Calculated properties

Task: estimate the r2SCAN result for Pb<sub>3</sub>CdTe<sub>4</sub> in Pmmm (biaxially strained by -1% in the (001) plane).
Answer: lattice parameter along the a axis 4.482 Å, unit-cell parameter b 6.411 Å, cell length c 9.123 Å, mass per unit volume 7.882 g/cc, nearest-neighbor distance averaged over all atoms 3.149 Å and smallest first-neighbour distance of cadmium 3.082 Å

Q: What does r2SCAN+D3(BJ) give for SrN3Br in P21/m (remark: without LO-TO splitting)?
A: The top zone-centre optical mode is 2159 1/cm.

Q: What does rVV10 give for Nb<sub>2</sub>O<sub>5</sub> in Pmmn?
A: The atomic volume is 14.4 Å³ per atom.
In experiments on Nb2O5 (C2/c), the volume is 11.91 Å³/atom (diffraction).

Q: What does r2SCAN give for LiCo<sub>2</sub>Si in Fm-3m (using the LiRh<sub>2</sub>Si cell parameters)?
A: The theoretical electronic band gap is 0.00 eV.

Task: estimate the PBEsol+D3(BJ) result for CaMgBiCl in R-3m.
Answer: single-crystal elastic constant C13 28.78 GPa, single-crystal elastic constant C33 72.59 GPa, single-crystal elastic constant C44 29.67 GPa and ν (Hill average) 0.280

Q: What does LDA give for CdI2-type HfS<sub>2</sub>?
A: The theoretical electronic band gap is 0.94 eV.
Measurements on it find a band gap of 2.06 eV (an indirect gap, at 20 K, by optical transmittance and thermoreflectance, on a single crystal).

Task: estimate the PBEsol result for LiAgIn<sub>2</sub>S<sub>4</sub> in I-4.
Answer: atomic volume 23.1 Å³ per atom

Q: What does TASK give for Ag<sub>6</sub>BiSb in Pmm2?
A: The density of electronic states g(E) within roughly 0.4 eV on either side of the Fermi level is 0.226 states/eV per atom.

Q: What does HSE06 give for ScZr2PdCu2Al3 in Amm2?
A: The theoretical electronic band gap is 0.00 eV.

Q: What does LDA give for Mg<sub>3</sub>N<sub>2</sub> in R-3c (uniaxial strain ∥ [0001]: +1%, transverse dimensions constant)?
A: The theoretical electronic band gap is 1.34 eV.
When unstrained Mg3N2 (Ia-3) is measured, the band gap is 2.8 eV.

Q: What does HSE06+D3(BJ) give for HfPtS<sub>4</sub> in C2/m?
A: The atomic volume is 19.3 Å³ per atom.

Task: estimate the r2SCAN result for Sc<sub>4</sub>AgAl<sub>3</sub> in I4/mmm.
Answer: density of electronic states g(E) within roughly 0.2 eV on either side of the Fermi level 0.607 states/eV per atom

Task: estimate the LDA result for anti-CdCl2-type Y<sub>2</sub>C.
Answer: density of electronic states g(E) within roughly 0.2 eV on either side of the Fermi level 0.950 states/eV per atom and mean Fermi speed 2.168 10⁵ m/s

Q: What does r2SCAN give for Cs2K3NaH4Br2 in Amm2?
A: The softest optical mode frequency at q = 0 (negative if unstable) is 35.10 1/cm, the average electronic part of the relative permittivity is 2.399 and the n<sub>avg</sub> (long-wavelength limit, mean over directions) is 1.549.

Q: What does r2SCAN+SOC give for Ag<sub>2</sub>ZnSiS<sub>2</sub>TeSe in Cm?
A: The E<sub>form</sub> is -0.43 eV per atom.

Q: What does rVV10 give for BI<sub>3</sub> in P6<sub>3</sub>/m (external pressure of 8 GPa) (remark: without LO-TO splitting)?
A: The top zone-centre optical mode is 692 1/cm.

Q: What does LDA give for In2Al2P3Sb in R3m?
A: The theoretical direct band gap is 0.399 eV.

Q: What does HSE06 give for Lu<sub>2</sub>NbVO<sub>8</sub> in I-4?
A: The theoretical electronic band gap is 4.51 eV.

Task: estimate the HSE06 result for YRh2NiB in P4/mmm (+1% uniaxial strain along [100]).
Answer: atomic volume 13.8 Å³ per atom

Q: What does r2SCAN give for SrIn<sub>2</sub>Ag<sub>3</sub> in P6/mmm?
A: The density of electronic states g(E) within roughly 0.2 eV on either side of the Fermi level is 0.429 states/eV per atom, the Drude ħω_p (rms average over x, y and z) is 5.101 eV, the Drude plasma frequency for light polarized in the basal plane is 4.417 eV, the ω<sub>p</sub> ∥ c is 6.249 eV, the orientation-averaged ρλ product is 14.76 10⁻¹⁶ Ω m² and the in-plane ρλ product is 16.73 10⁻¹⁶ Ω m².

Task: estimate the SevenNet-l3i5 (machine-learned potential) result for Rb<sub>2</sub>TeBrCl<sub>5</sub> in Cm.
Answer: E<sub>form</sub> -1.30 eV per atom

Q: What does r2SCAN+D3(BJ) give for Hf2SnSSe5 in P3m1?
A: The atomic volume is 25.1 Å³ per atom.

Q: What does LDA give for Sn<sub>2</sub>GeSi in Pmm2 (external pressure of 2 GPa)?
A: The density of electronic states g(E) within roughly 0.2 eV on either side of the Fermi level is 0.066 states/eV per atom.

Task: estimate the PBEsol result for Ge7Sn3 in Imm2.
Answer: density of electronic states g(E) within roughly 0.2 eV on either side of the Fermi level 0.075 states/eV per atom, G<sub>VRH</sub> 33.60 GPa, Hill Young's modulus E<sub>H</sub> 84.22 GPa, ν (Hill average) 0.253, estimated Vickers hardness (empirical correlation) 5.074 GPa and longitudinal acoustic velocity (polycrystalline average) 4.315 km/s

Task: estimate the r2SCAN result for CaNiAsN in P4/nmm.
Answer: atomic volume 14.8 Å³ per atom

Q: What does PET-OMat-S+D3(BJ) (machine-learned potential) give for In<sub>2</sub>IClBr<sub>4</sub> in P1?
A: The softest optical mode frequency at q = 0 (negative if unstable) is 47.42 1/cm.

Q: What does r2SCAN give for Na2PdS2 in Cmc21?
A: The softest optical mode frequency at q = 0 (negative if unstable) is 35.00 1/cm.

Task: estimate the r2SCAN+D3(BJ)-ATM result for Li<sub>2</sub>HgBr<sub>4</sub> in P-42m.
Answer: theoretical direct band gap 2.564 eV

Q: What does rVV10 give for SbOF in Pna21?
A: The softest optical mode frequency at q = 0 (negative if unstable) is 49.11 1/cm.

Q: What does PBEsol give for PdAg<sub>3</sub> in Pm-3m (remark: doubtful)?
A: The density of electronic states g(E) within roughly 0.2 eV on either side of the Fermi level is 0.277 states/eV per atom.

Task: estimate the SG4 result for KGeSb in R3m.
Answer: single-crystal elastic constant C13 13.33 GPa, single-crystal elastic constant C33 47.48 GPa, single-crystal elastic constant C44 15.77 GPa, ν (Hill average) 0.234, longitudinal acoustic velocity (polycrystalline average) 3.586 km/s and speed of sound (shear waves, polycrystal) 2.112 km/s

Q: What does r2SCAN+D3(BJ) give for RuNO<sub>2</sub>F<sub>6</sub> in Cmmm (external pressure of 6 GPa)?
A: The softest optical mode frequency at q = 0 (negative if unstable) is -51.73 1/cm.